First-principles data

Compound, Space group, System, Method, Remark, Result, experiment
Au6Sn2Bi3Sb, Amm2, -, DFT-PBEsol, -, theoretical band gap 0.0 eV, -
InB₃N₃Sb, "Cm, no. 8", -, DFT-r2SCAN, -, energy of formation -0.8 eV/atom, -
Si₂CN₄, "Aea2, no. 41", -0.5% uniaxial deformation along [010], DD-RSH-CAM, -, theoretical band gap 7.4 eV, -
Ba₂CuWO₆, "I4/mmm, no. 139", -, SevenNet-l3i5 (machine-learned potential), -, volume 14 Å³/atom, Ba2CuWO6 (I4/m): volume = 13.37 Å³/atom (diffraction)
Ba₂LaBiO₆, "R-3, no. 148", -, TM, -, mean electron mass 0.53 m_e, -
InGaB2As4, Cm, -, DFT-PBEsol, -, bulk modulus 90 GPa, -
Mn₂FeZnC, "P4/mmm, no. 123", -, vdW-DF2, -, volume 12 Å³/atom, -
TaCo₃Al₂, "P4/mmm, no. 123", -, DFT-HSE06, -, density of states within about 0.2 eV of the Fermi level 0.283 states/eV per atom, -
Ni6ZnPb, P-6m2, -, DFT-r2SCAN, -, energy of formation 0.1 eV/atom, -
NdTe₃, "Cmcm, no. 63", -, rev-vdW-DF2, -, lattice constant a 4.382 Å; lattice constant b 25.85 Å; lattice constant c 4.368 Å; density 7.074 g/cm³; mean distance to the nearest neighbour 3.153 Å, "a = 4.35, b = 25.8, c = 4.35 Å (diffraction, on the paper's own axes)"
Cd₄TaNbO₉, "P3c1, no. 158", -, DFT-PBEsol, -, theoretical band gap 2.2 eV, -
CuV₂O₆, "P-1, no. 2", -1.6% isotropic strain within the (001) plane, DFT-HSE06, -, net moment 0.1 μB/atom, -
Bi3Se3O2, I4/mmm, at 6 GPa, SevenNet-0+D3(BJ) (machine-learned potential), -, volume 20 Å³/atom, -
Ni4B3, Pnma, at 9 GPa, DFT-PBEsol, -, volume 8 Å³/atom, Ni4B3 (Pnma) at ambient pressure: volume = 8.36 Å³/atom (diffraction)
NbCoNi₂Si₅, "Imm2, no. 44", -, SOGGA11, -, volume 14 Å³/atom, -
CuSn₂, "Fm-3m, no. 225", -, DFT-r2SCAN, -, density 7.529 g/cm³; mean distance to the nearest neighbour 2.783 Å; lattice constant a 6.427 Å; mean distance from the Cu site to its 8 nearest neighbours 2.783 Å, -
C₂H₇ClN₄O₅, "P2₁/c, no. 14", external pressure of 2 GPa, HSE06+D3(BJ), -, theoretical band gap 6.6 eV, -
FeMn, Pm-3m, -, revTPSS, doubtful: it includes the strain energy of another functional's geometry, energy relative to the Pmma structure 111.5 meV/atom, -
CdGaAsSe, "R3m, no. 160", -, evGW@r2SCAN, -, theoretical smallest direct gap 1.270 eV, -
Nb₆CoPt, "Pm-3, no. 200", -, DFT-r2SCAN, -, net moment 0.1 μB/atom, -
Ba2SrFeS6, I4/m, -, DFT-PBEsol, -, volume 24 Å³/atom, -
Cd₃Hg₂SeTe₄, "R3m, no. 160", -, SevenNet-0 (machine-learned potential), -, shear modulus (Hill average) 9.73 GPa; Young's modulus (Hill average) 26.72 GPa; elastic constant C11 50.39 GPa; elastic constant C12 28.47 GPa; elastic constant C13 26.11 GPa; elastic constant C33 54.64 GPa, -
Ni₇AlGe₂, "I4/mmm, no. 139", -, DFT (LDA), -, density of states within about 0.2 eV of the Fermi level 0.428 states/eV per atom, -
Sc2NiGa, P4/mmm, -, MACE-MPA-0 (machine-learned potential), -, bulk modulus 84 GPa, -
Cd₃HgSe₄, "R3m, no. 160", -, BEEF-vdW, -, volume 31 Å³/atom, -
CdSiAs₂, "Ama2, no. 40", -, WC, -, energy of formation 0.0 eV/atom, CdSiAs2 (I-42d): formation enthalpy = -74.5 kJ/mol
ScBr₂I, "C2/m, no. 12", -1.2% isotropic strain within the (001) plane, DFT-r2SCAN, -, mean electron mass 1.36 m_e, -
LiAg2MoO3F3, R3, -, optB88-vdW, doubtful: it includes the strain energy of another functional's geometry, energy of formation -2.0 eV/atom, -
Pt2Mo-type VNi₂, "Immm, no. 71", +4.5% shear deformation between [010] and [100], MS-PBEl, -, density of states within about 0.2 eV of the Fermi level 0.826 states/eV per atom; mean Fermi velocity 3.586 10⁵ m/s, -
Sc₄SbS₂, "Cmcm, no. 63", "(001) plane strained biaxially by -4.5%, remaining dimensions unchanged", HISS, -, theoretical band gap 0.0 eV, -
BaScSnF, "P4/nmm, no. 129", -, SevenNet-0 (machine-learned potential), doubtful: it relaxed to a cell whose proportions differ from the given one's by over 8%, volume 28 Å³/atom, -
Sn2Pb2SSe3, P3m1, at 4.5 GPa, evGW0@r2SCAN, -, theoretical smallest direct gap 0.596 eV, -